Compound  Space group  Theory  Remark  Result  experiment
triclinic As2Fe3H2O10  P-1, No. 2  r²SCAN+U  -  largest local moment 3.96 μ_B; magnetisation μ_0M 0.00 T; lowest energy among non-FM spin configurations, referenced to FM -19 meV per magnetic atom  -
trigonal Be3MnO5  P31m, No. 157  r²SCAN+U  -  largest local moment 2.55 μ_B  -
AlB2-type B2Cr  -  r2SCAN  -  largest local moment 1.91 μ_B; magnetisation μ_0M 0.00 T; magnitude of the spin polarization at the Fermi level 0.0 %; lowest energy among non-FM spin configurations, referenced to FM -28 meV per magnetic atom  ordered moment = 0.5 μB (hexagonal C32 (AlB2-type), single crystal, for Cr, neutron scattering)
hexagonal B5CeIr6  P-6, No. 174  r2SCAN  -  largest local moment 0.82 μ_B; magnetisation μ_0M 0.07 T; magnitude of the spin polarization at the Fermi level 30 %; lowest energy among non-FM spin configurations, referenced to FM 1.3 meV per magnetic atom  -
hexagonal Cl3CsMn  P6_3/mmc, No. 194  r²SCAN+rVV10  -  largest local moment 4.40 μ_B; magnetisation μ_0M 0.00 T; lowest energy among non-FM spin configurations, referenced to FM -45 meV per magnetic atom  -
monoclinic F5FeMn  C2, No. 5  r²SCAN+U  -  largest local moment 4.07 μ_B; magnetisation μ_0M 0.00 T; lowest energy among non-FM spin configurations, referenced to FM -97 meV per magnetic atom  -
hexagonal EuLiSb  P-6m2, No. 187  r²SCAN+rVV10  -  largest local moment 6.89 μ_B; magnetisation μ_0M 1.02 T; magnitude of the spin polarization at the Fermi level 100 %; lowest energy among non-FM spin configurations, referenced to FM 9 meV per magnetic atom  -
monoclinic CrO6V2  Pc, No. 7  r²SCAN+U  -  largest local moment 2.33 μ_B; magnetisation μ_0M 0.52 T; lowest energy among non-FM spin configurations, referenced to FM 1.1 meV per magnetic atom  -
tetragonal Ca2CuFeO3Se  P4/nmm, No. 129  r2SCAN  -  largest local moment 3.60 μ_B; magnetisation μ_0M 0.00 T; lowest energy among non-FM spin configurations, referenced to FM -268 meV per magnetic atom  Ca2CuFeO3Se (P-42m): ordered moment = 4.02 μB (for Fe, 8 K, neutron powder diffraction)
monoclinic Co3CuKO8  C2/m, No. 12  r²SCAN+U  the magnetic order is undecided  largest local moment 0.98 μ_B; magnetisation μ_0M 0.07 T  -
trigonal CsIrLaO6  P312, No. 149  r2SCAN  -  largest local moment 0.38 μ_B; magnetisation μ_0M 0.00 T; lowest energy among non-FM spin configurations, referenced to FM -1 meV per magnetic atom  -
RbNaCrN2  P-1  r2SCAN  -  largest local moment 1.22 μ_B; magnetisation μ_0M 0.00 T; lowest energy among non-FM spin configurations, referenced to FM -126 meV per magnetic atom  -
FeTaCl7  P42/mmc  r²SCAN+rVV10  -  largest local moment 3.51 μ_B; magnetisation μ_0M 0.00 T; lowest energy among non-FM spin configurations, referenced to FM -66 meV per magnetic atom  -
monoclinic F4LiMn  C2/c, No. 15  r²SCAN+U+rVV10  -  largest local moment 3.24 μ_B; magnetisation μ_0M 0.00 T; lowest energy among non-FM spin configurations, referenced to FM -8.8 meV per magnetic atom  -
triclinic Li2MnO4Si  P1, No. 1  r²SCAN+U  -  largest local moment 4.04 μ_B; lowest energy among non-FM spin configurations, referenced to FM -51 meV per magnetic atom  -
monoclinic CoCs3CuO5  C2/m, No. 12  PBEsol  -  largest local moment 1.71 μ_B; magnetisation μ_0M 0.00 T; lowest energy among non-FM spin configurations, referenced to FM -3 meV per magnetic atom  -
rhombohedral GeNi3S2Tl  R-3m, No. 166  r²SCAN+rVV10  the magnetic order is undecided  largest local moment 0.12 μ_B; magnetisation μ_0M 0.05 T; magnitude of the spin polarization at the Fermi level 9 %; lowest energy among non-FM spin configurations, referenced to FM 0.0 meV per magnetic atom  -
MnCr2WO8  Immm  r²SCAN+U  -  largest local moment 2.53 μ_B; magnetisation μ_0M 0.00 T; lowest energy among non-FM spin configurations, referenced to FM -21 meV per magnetic atom  -
CaNbF6  Fm-3m  r2SCAN  -  largest local moment 0.48 μ_B; magnetisation μ_0M 0.00 T; lowest energy among non-FM spin configurations, referenced to FM -1 meV per magnetic atom  -
Cr6ZnSi  Pm-3  r2SCAN  -  largest local moment 2.32 μ_B; magnetisation μ_0M 0.00 T; magnitude of the spin polarization at the Fermi level 0.0 %; lowest energy among non-FM spin configurations, referenced to FM -73 meV per magnetic atom  -
orthorhombic B2MnO4  Ama2, No. 40  r²SCAN+U  -  largest local moment 4.27 μ_B; lowest energy among non-FM spin configurations, referenced to FM -6.7 meV per magnetic atom  -
orthorhombic FeNNa2S  I2_12_12_1, No. 24  r2SCAN  -  largest local moment 3.06 μ_B; magnetisation μ_0M 0.00 T; lowest energy among non-FM spin configurations, referenced to FM -656 meV per magnetic atom  -
V5O6  P-1  r²SCAN+U  -  largest local moment 1.99 μ_B; magnetisation μ_0M 0.00 T; lowest energy among non-FM spin configurations, referenced to FM -200 meV per magnetic atom  -
tetragonal Ba3NiO5  I4/mcm, No. 140  r²SCAN+U  -  largest local moment 1.92 μ_B; magnetisation μ_0M 0.30 T; magnitude of the spin polarization at the Fermi level 100 %  -
tetragonal LiNiPd2  P4mm, No. 99  r2SCAN  the magnetic order is undecided  largest local moment 0.93 μ_B; magnetisation μ_0M 0.22 T; magnitude of the spin polarization at the Fermi level 31 %; lowest energy among non-FM spin configurations, referenced to FM 0.0 meV per magnetic atom  -
LiMnSb  P4/nmm  PBE  -  largest local moment 3.46 μ_B; magnetisation μ_0M 0.00 T; lowest energy among non-FM spin configurations, referenced to FM -230 meV per magnetic atom  -
orthorhombic Al2EuRu  Cmcm, No. 63  PBE  -  largest local moment 6.61 μ_B; magnetisation μ_0M 0.00 T; magnitude of the spin polarization at the Fermi level 0.0 %; lowest energy among non-FM spin configurations, referenced to FM -5 meV per magnetic atom  -
tetragonal F3Mn  I4/mcm, No. 140  r²SCAN+U  -  largest local moment 3.47 μ_B; magnetisation μ_0M 0.84 T; magnitude of the spin polarization at the Fermi level 100 %; lowest energy among non-FM spin configurations, referenced to FM 123.5 meV per magnetic atom  F3Mn (monoclinic, C2/c): ordered moment = 4 μB (for Mn, 4.2 K)
VMoCl6  F222  r²SCAN+U+rVV10  -  largest local moment 2.13 μ_B; magnetisation μ_0M 0.00 T; lowest energy among non-FM spin configurations, referenced to FM -2 meV per magnetic atom  -
orthorhombic Cu2MnO4  Imma, No. 74  r2SCAN  -  largest local moment 2.60 μ_B; magnetisation μ_0M 0.17 T; magnitude of the spin polarization at the Fermi level 100 %  -
Ni3US4  Pm-3n  r2SCAN  -  largest local moment 2.00 μ_B; magnetisation μ_0M 0.20 T; magnitude of the spin polarization at the Fermi level 4 %; lowest energy among non-FM spin configurations, referenced to FM 25 meV per magnetic atom  -
FeMo2O4  I41/amd  r²SCAN+U  the magnetic order is undecided  largest local moment 3.37 μ_B; magnetisation μ_0M 0.00 T  -